Simulation summary

Formula & Space group & Case & experiment & Theory & Volume [Å³/atom] \\
\hline
Rb$_{8}$Mo$_{3}$O$_{16}$As & P$\bar{1}$ & - & - & r2SCAN+U & 20 \\
Co2TlAs2 & I4/mmm & - & - & r2SCAN meta-GGA & 19 \\
Zr8OsW15O64 & R3 & - & - & r2SCAN meta-GGA & 18 \\
PbZr$_{11}$N$_{16}$ & No. 6 & - & - & r2SCAN meta-GGA & 13 \\
Cu$_{3}$Ba$_{2}$O$_{6}$ & P4$_{2}$2$_{1}$2 & - & - & r2SCAN meta-GGA & 15 \\
Zn$_{7}$SnS$_{8}$H$_{8}$Cl$_{8}$ & P1 & - & - & r2SCAN meta-GGA & 21 \\
Al$_{22}$Ni$_{32}$CsTe$_{2}$ & P4/mmm & - & - & r2SCAN meta-GGA & 13 \\
HgCd2Se2S & Cmc21 & - & - & r2SCAN+rVV10 & 27 \\
Mg$_{6}$Ca$_{12}$Sb$_{4}$As$_{2}$S$_{9}$ & C2/m & - & - & r2SCAN+rVV10 & 25 \\
GaNiTa & Pnma & - & - & r2SCAN meta-GGA & 14 \\
Ti4Bi3O2 & P4/mmm & no spin & - & r2SCAN meta-GGA & 22 \\
Au$_{2}$CuTi$_{5}$ & P4/mmm & - & - & r2SCAN meta-GGA & 16 \\
Co$_{4}$La$_{3}$Si$_{2}$B$_{2}$Br & P4/mmm & - & - & r2SCAN meta-GGA & 18 \\
HgAg$_{2}$Pd$_{3}$Y & Cmmm & - & - & r2SCAN meta-GGA & 18 \\
SrO & P4/mnc & - & SrO (Fm-3m): volume 14.99 Å³/atom (diffraction) & r2SCAN meta-GGA & 18 \\
RaNi4O8 & R-3m & - & - & r2SCAN+U & 14 \\
AuSc$_{2}$N & R$\bar{3}$m & - & - & r2SCAN meta-GGA & 16 \\
AgHf$_{16}$C$_{12}$S$_{8}$ & R$\bar{3}$m & - & - & r2SCAN meta-GGA & 16 \\
Be$_{7}$ZnCu$_{15}$RbGe$_{8}$Te$_{32}$ & P1 & - & - & HSEsol & 26 \\
sphalerite (ZnS) & - & - & volume 20.51 Å³/atom (diffraction) & HSE06+D3 & 19 \\
Zr$_{7}$Y$_{2}$N$_{10}$ & P$\bar{1}$ & - & - & r2SCAN meta-GGA & 13 \\
Cu6PtO8 & P2/m & - & - & HSE06 hybrid DFT & 12 \\
Ti$_{7}$PtO$_{16}$ & P$\bar{4}$2m & - & - & r2SCAN meta-GGA & 12 \\
InZn$_{3}$AuPd$_{3}$ & R3m & - & - & r2SCAN meta-GGA & 15 \\
SnMgI$_{4}$ & P2/m & - & - & r2SCAN meta-GGA & 40 \\
LiNaC$_{2}$O$_{4}$ & P$\bar{1}$ & - & - & r2SCAN+rVV10 & 10 \\
MoNb$_{8}$TiCu$_{8}$Li$_{2}$Cs$_{20}$Te$_{40}$ & C2 & - & - & r2SCAN meta-GGA & 41 \\
TlCd$_{8}$Ag$_{2}$Ac & I4$_{1}$/amd & - & - & r2SCAN meta-GGA & 23 \\
Ta$_{9}$Ti$_{2}$S$_{2}$ & I4/mmm & - & - & r2SCAN meta-GGA & 18 \\
Cu$_{2}$NaKO$_{4}$ & Pmmn & - & - & r2SCAN+U & 15 \\
Ti2Bi2N & R-3m & - & - & r2SCAN+rVV10 & 20 \\
SrRh & Cmcm & - & - & r2SCAN meta-GGA & 28 \\